According to r2SCAN meta-GGA, ZrBiCuS₄ (Imma) (pressure: 2 GPa) has a calculated band gap of 0.34 eV.
At the rVV10 level, Mo₃WSe₄Te₄ (P3m1) shows a lowest optical phonon at the zone centre (negative if imaginary) of 15.06 cm⁻¹.
At the r2SCAN meta-GGA level, Zn₂BeCdS₄ (P3m1) shows an electron effective mass of 0.23 m_e.
At the DFT (PBEsol) level, NbHf (Cmmm) (remark: without LO-TO splitting) shows a highest zone-center phonon of 126 cm-1.
At the rVV10 level, alpha-tin selenide (+1.6% axial strain along [100] at fixed cross-section) shows an energy relative to the unstrained cell of 1.097 meV/atom and a uniaxial stress, positive in tension of 0.756 GPa.
At the r2SCAN meta-GGA level, Ba₂Se₃ (Cmc2₁) shows a mean electronic relative permittivity of 6.986 and a long-wavelength refractive index (mean over directions) of 2.643.
At the PET-MAD-S 1.6 (machine-learned potential) level, MoNb₂Hf (Immm) shows a formation energy of -0.08 eV/atom.
According to r2SCAN meta-GGA, Ti2AlN (R-3m) has a resistivity at 300 K of 22.3 μΩ cm. In the lab, Ti2AlN (MAX phase, P63/mmc) shows a resistivity of 25 μΩ cm (300 K, residual resistivity ratio 8.5).
According to r²SCAN+D3(BJ), Ge3Si2C (I-4m2) (at 10 GPa) has a calculated band gap of 0.00 eV.
At the DFT (PBEsol) level, Pt₂SiGe (Pmc2₁) shows a longitudinal speed of sound in a polycrystal of 4.479 km/s, a transverse speed of sound in a polycrystal of 2.212 km/s and an elastic Debye temperature of 296.1 K.
According to r2SCAN meta-GGA, Ti3WNi2 (P4/mmm) has a volume of 14.3 Å³/atom.
At the DD-RSH-CAM level, Ca2P2O7 (C2/m) shows a calculated smallest direct gap of 9.934 eV.
At the r²SCAN-L level, CaPtN (P42/mmc) shows a density of states within about 0.2 eV of the Fermi level of 0.331 states/eV per atom.
At the r2SCAN meta-GGA level, In₂Pt₂CdMg (P4̄m2) (+2% equibiaxial strain in (001)) shows a density of states within about 0.2 eV of the Fermi level of 0.408 states/eV per atom and a mean in-plane stress, positive in tension of 2.324 GPa.
At the rVV10 level, TiZrSe₄ (P2/m) shows a formation energy of -1.18 eV/atom.
According to HSE06 hybrid DFT, Ruddlesden-Popper barium orthostannate has a calculated band gap of 4.45 eV.
According to PET-OMat-S (machine-learned potential), GaScN₂ (R3̄m) (pressure: 2.5 GPa) has a volume of 10.5 Å³/atom.
At the r2SCAN meta-GGA level, In5P2As2Sb (Imm2) shows a lattice constant a of 4.329 Å, a lattice constant b of 21.67 Å, a lattice constant c of 6.089 Å, a density of 5.276 g/cm³ and a mean distance to the nearest neighbour of 2.610 Å.
At the rVV10 level, YAcNa₂Te₂S₂ (P2/m) (remark: doubtful) shows an electron effective mass of 0.45 m_e.
At the HSE06 hybrid DFT level, CuWTi₂ (P4/mmm) shows a lowest optical phonon at the zone centre (negative if imaginary) of 139.5 cm⁻¹.
According to DFT (PBEsol), MoKCs₂BrF₅ (I4mm) (under biaxial strain of +3% in the (001) plane, other dimensions fixed) (remark: without LO-TO splitting) has a highest zone-center phonon of 465 cm-1.
At the TASK level, Sc₃GaN₄ (C2/m) shows a calculated band gap of 1.43 eV.
At the DFT (PBEsol) level, V₂BiScO₈ (I4̄m2) shows a hole mass (harmonic mean over directions) of 1.075 m_e, a shear modulus (Hill average) of 44.61 GPa, a Young's modulus (Hill average) of 120.6 GPa, a highest zone-centre vibration of the computed cell of 895.8 cm⁻¹, an energy of mixing from BiVO4 and ScVO4 in the I41/amd structure of 33.79 meV/atom and a Poisson's ratio (Hill average) of 0.352.
According to HSE06 hybrid DFT, Rb2TaCl6 (Fm-3m) has a calculated band gap of 0.00 eV.
At the DFT (PBEsol) level, Ge₃Se₄O₂ (P1) (-2.4% equibiaxial strain in (010)) shows a calculated smallest direct gap of 1.450 eV.
At the AM05 level, ScHf5 (P-62m) shows a calculated band gap of 0.00 eV.
At the mBJ level, Al₃GaN₂P₂ (P3m1) (+1.5% equibiaxial strain in (0001)) shows a calculated band gap of 0.28 eV.
According to HSE06 hybrid DFT, CdZnBe₂Se₄ (Pm) (remark: doubtful: it includes the strain energy of another functional's geometry) has an energy of mixing from BeZnSe2 and BeCdSe2 in the Pmn21 structure of 6.095 meV/atom.
At the r²SCAN+rVV10 level, GeSn₃S₇Se (P3m1) shows a volume of 22.6 Å³/atom.
At the DFT (PBEsol) level, LiScSe₂ (P3̄m1) shows a formation energy of -1.61 eV/atom.
At the rVV10 level, La2SeF2Cl2 (R-3m) (+2.4% uniaxial strain along [1-100]) shows a volume of 23.0 Å³/atom.
At the r2SCAN meta-GGA level, yttrium orthoaluminate (Pnma) (-1.6% equibiaxial strain in (001)) shows a lattice constant a of 5.241 Å, a lattice constant b of 7.260 Å, a lattice constant c of 5.239 Å, a density of 5.461 g/cm³, a mean distance to the nearest neighbour of 1.959 Å and a shortest distance from Y to its first shell of neighbours of 2.253 Å. Experimentally, YAlO3 (Pnma) has a = 5.329, b = 7.37, c = 5.178 Å (single crystal, single-crystal X-ray diffraction, on the paper's own axes). Experimentally, unstrained YAlO3 (Pnma) has a density of 5.37 g/cm³ (298 K, Ce-activated).